First-principles data

Cs2Cr6O13 (space group C2/m) | PBE+U | lattice parameter a 16.10 Å | unit-cell edge length b 3.949 Å | c 8.960 Å | conventional unit-cell parameter β 101.3 deg
ordered Hf₀.₅Ti₀.₅S₂ (space group Pc, #7) | GGA-PBE | lattice parameter a 6.038 Å | unit-cell edge length b 5.973 Å | c 6.246 Å | D_calc 5.229 g cm⁻³ | mean nearest-neighbour (NN) spacing 2.446 Å | conventional unit-cell parameter β 90.64 deg
LuY (space group P6̄m2, #187) | GGA-PBEsol | lattice parameter a 3.526 Å | c 5.473 Å | D_calc 7.437 g cm⁻³ | mean nearest-neighbour (NN) spacing 3.411 Å | min. NN distance for Lu 3.411 Å
AlB₂N₃ (space group Cm, #8), uniaxial strain ε = +2% along [001] | GGA-PBE | lattice parameter a 5.817 Å | unit-cell edge length b 2.638 Å | c 7.198 Å | D_calc 2.834 g cm⁻³ | mean nearest-neighbour (NN) spacing 1.548 Å | minimum first-shell coordination distance d_min of B 1.484 Å
CrCuSeTe (space group P3m1, #156), uniaxial strain ε = +0.8% along [0001] | GGA-PBEsol | lattice parameter a 3.867 Å | c 5.781 Å | D_calc 7.143 g cm⁻³ | mean nearest-neighbour (NN) spacing 2.630 Å | minimum first-shell coordination distance d_min of Te 2.708 Å | maximum first-shell bond length around tellurium 2.710 Å
SrCaRu2O6 (space group Imm2), -0.75% uniaxial strain along [100] | r²SCAN | lattice parameter a 5.456 Å | unit-cell edge length b 7.746 Å | c 5.594 Å | D_calc 5.983 g cm⁻³ | mean nearest-neighbour (NN) spacing 2.064 Å | minimum first-shell coordination distance d_min of Ru 1.977 Å
ordered Sn₀.₁₂₅Ge₀.₂₅Si₀.₆₂₅ (space group P3m1, #156), +0.8% (0001) biaxial strain | r²SCAN | lattice parameter a 3.997 Å | c 13.08 Å | D_calc 3.710 g cm⁻³ | mean nearest-neighbour (NN) spacing 2.413 Å | minimum first-shell coordination distance d_min of Ge 2.436 Å | maximum first-shell bond length around germanium 2.542 Å
La₂ScAlO₆ (space group C2/m, #12), -1.5% (100) biaxial strain | r²SCAN | lattice parameter a 9.599 Å | unit-cell edge length b 5.445 Å | c 5.494 Å | D_calc 6.237 g cm⁻³ | mean nearest-neighbour (NN) spacing 2.008 Å | minimum first-shell coordination distance d_min of La 2.374 Å
TiP-type ZrAs | GGA-PBEsol | lattice parameter a 3.782 Å | c 12.83 Å | D_calc 6.946 g cm⁻³ | mean nearest-neighbour (NN) spacing 2.678 Å [observed: a = 3.805 Å (powder X-ray diffraction)]
cubic BaZrO₃, uniaxial strain ε = -1% along [111] | GGA-PBEsol | lattice parameter a 4.176 Å | D_calc 6.304 g cm⁻³ | mean nearest-neighbour (NN) spacing 2.259 Å | minimum first-shell coordination distance d_min of Ba 2.941 Å | maximum first-shell bond length around barium 2.966 Å | mean strain normal to the load axis 0.276 % [observed: unstrained BaZrO3 (Pm-3m): a = 4.19 Å, density = 6.26 g/cm³ (pycnometry)]
Au₂Ag₇Sn₃ (space group Amm2, #38) | r²SCAN | lattice parameter a 9.561 Å | unit-cell edge length b 3.058 Å | c 16.03 Å | D_calc 10.67 g cm⁻³ | mean nearest-neighbour (NN) spacing 2.913 Å | minimum first-shell coordination distance d_min of Sn 3.049 Å
YAgSTe (space group Pmm2, #25) | r²SCAN | lattice parameter a 4.425 Å | unit-cell edge length b 5.156 Å | c 4.540 Å | D_calc 5.713 g cm⁻³ | mean nearest-neighbour (NN) spacing 2.670 Å | minimum first-shell coordination distance d_min of Ag 2.580 Å
NiO (space group R3̄m, #166), +2% (112̄0) biaxial strain | GGA-PBEsol | lattice parameter a 2.952 Å | c 7.232 Å | D_calc 6.963 g cm⁻³ | mean nearest-neighbour (NN) spacing 2.059 Å | minimum first-shell coordination distance d_min of Ni 2.059 Å | maximum first-shell bond length around nickel 2.101 Å [observed: unstrained NiO (NaCl type, rhombohedrally distorted, R-3m): a = 4.18 Å; unstrained NiO (trigonal, R-3m): density = 6.79 g/cm³ (296 K, X-ray density)]
Si₂CGe (space group Pmn2₁, #31), -0.75% (001) biaxial strain | GGA-PBEsol | lattice parameter a 3.353 Å | unit-cell edge length b 7.123 Å | c 4.908 Å | D_calc 3.990 g cm⁻³ | mean nearest-neighbour (NN) spacing 2.017 Å | minimum first-shell coordination distance d_min of C 1.906 Å
ordered Ga₁.₅Al₀.₅O₃ (space group Cm, #8), uniaxial strain ε = -2.4% along [010] | GGA-PBE | lattice parameter a 12.54 Å | unit-cell edge length b 2.983 Å | c 5.821 Å | D_calc 5.204 g cm⁻³ | mean nearest-neighbour (NN) spacing 1.848 Å | minimum first-shell coordination distance d_min of Al 1.785 Å
BiPd (space group Cmc2₁, #36) | r²SCAN | lattice parameter a 8.817 Å | unit-cell edge length b 7.313 Å | c 10.68 Å | D_calc 12.16 g cm⁻³ | mean nearest-neighbour (NN) spacing 2.875 Å | min. NN distance for Pd 2.866 Å [observed: a = 8.707, b = 7.203, c = 10.662 Å (diffraction, on the paper's own axes); BiPd (sobolevskite, P63/mmc): density = 11.88 g/cm³ (X-ray density)]